Q: What does BEEF-vdW give for rutile FeF2 in P42/mnm?
A: The volume is 12.9 Å^3/atom.
When it is measured, the volume is 12.17 Å³/atom (diffraction).